Simulation summary

[DFT (PBE)] ordered AlP0.8As0.2 (space group R3m, No. 160), (11-20) surface plane, 3.9 Å film: ionisation energy = 5.95 eV
[DFT (PBEsol)] Cd2As3I (space group C2/c), (001) surface, 15.6 Å film: vacuum work function = 4.84 eV
[PET-OMat-S (machine-learned potential)] CoNi3H4 (space group Pm-3m, No. 221): formation energy = -0.01 eV atom⁻¹
[DFT (PBE)] CaAg2P2 (space group I4/mmm): lattice parameter along the a axis = 4.193 angstrom, c lattice constant = 11.03 angstrom
[SevenNet-l3i5 (machine-learned potential)] ReCoB (space group Pnma, No. 62): cell volume per atom = 10.0 Å³ per atom; vs experiment: volume 9.94 Å³/atom (diffraction)
[DFT (PBE)] Pt3In7 (space group Im-3m), Hg substituting for In (4-fold site), 7.14% Hg: density of electronic states g(E) within roughly 0.4 eV on either side of the Fermi level = 0.301 states/eV per atom
[revPBE] cadmium antimonide (space group Pbca, No. 61), (001) surface plane, 17.1 Å film: computed E_gap = 0.46 eV; vs experiment: bulk CdSb (Pbca): band gap 0.45 eV (298 K)
[DFT (r2SCAN)] L12 LaPd3 (space group Pm-3m, No. 221), (111) surface plane, 12.2 Å film: density of electronic states g(E) within roughly 0.2 eV on either side of the Fermi level = 0.319 states/eV per atom
[hybrid DFT (HSE06)] MgSc2GeO6 (space group P21/c, No. 14), (010) surface plane, 5.3 Å film: computed E_gap = 4.87 eV
[DFT (PBEsol)] ordered Ga0.75Al0.25As (space group P-4m2, No. 115), under +1% of biaxial strain in the (001) plane: lattice parameter along the a axis = 4.066 angstrom
[MACE-MPA-0 (machine-learned potential)] ordered Si1.5Ge0.5C (space group I-4m2, No. 119), Bi on the Si site (next to 4 C), 1 in 15: substitution energy = 3.97 eV
[r2SCAN+D3(BJ)] paraguanajuatite (bismuth triselenide), 2D form, 1 layer: directional harmonic mean hole mass ⟨1/mh*⟩⁻¹ = 0.682 m0
[hybrid DFT (HSE06)] Bi2ScSbSe2Te4, neutral missing Te atom (next to 1 Sb and 2 Sc) in a sheet, 20-atom cell: ionisation energy = 5.25 eV
[PW91] ordered Sc0.5In0.5N (space group P3m1, No. 156), (11-20) surface plane, 7.1 Å film: electron affinity (EA) = 3.28 eV
[DFT (PBE)] iron sesquioxide (space group R-3c, No. 167): density of electronic states g(E) within roughly 0.2 eV on either side of the Fermi level = 0.826 states/eV per atom, spin polarization ratio near the Fermi energy = -96.85 %, highest spin moment of any atom = 0.874 Bohr magnetons; vs experiment: ordered moment 4.6 μB (for Fe)
[DFT (PBEsol)] MgCo2 (space group P63/mmc, No. 194): formation energy = 0.00 eV atom⁻¹
[DFT (PBEsol)] PbSnSeTe (space group R3m, No. 160): lattice parameter along the a axis = 4.372 angstrom, c lattice constant = 21.40 angstrom, density = 7.488 g cm⁻³, mean nearest-neighbour distance = 3.041 angstrom, minimum distance between any two atoms = 2.974 angstrom
[HSEsol] SrSnP, (001) film, about 9 Å thick (on the ordered crystal's own axes), with Si for the outermost Sn: computed E_gap = 0.00 eV
[SevenNet-0 (machine-learned potential)] Al2NP (space group R-3m, No. 166): stiffness matrix element C11 = 89.16 GPa, stiffness matrix element C12 = 225.2 GPa, stiffness matrix element C13 = 102.7 GPa, stiffness matrix element C33 = 339.4 GPa, stiffness matrix element C44 = 48.31 GPa
[r2SCAN+D3(BJ)] tolbachite (cupric chloride) (space group C2/m, No. 12), 2D form, 1 layer: highest spin moment of any atom = 0.552 Bohr magnetons
[DFT (PBEsol)] Ti2CSi (space group Pmc21, No. 26), (010) surface plane, 9.4 Å film: vacuum work function = 4.30 eV
[PBE+D3(BJ)] rh-indium sesquioxide, (0001) surface plane, 7.4 Å film (remark: doubtful: it includes the strain energy of another functional's geometry): γ_surf = 1.28 J/m^2
[DFT (PBE)] InTiAs2 (space group P3m1), (11-20) surface, 6.3 Å film: net magnetization = 0.08 Bohr magnetons per atom
[PBE+D4] GaAlN2 (space group R3m), (11-20) surface, 4.7 Å film (remark: doubtful: it includes the strain energy of another functional's geometry): γ_surf = 2.55 J/m^2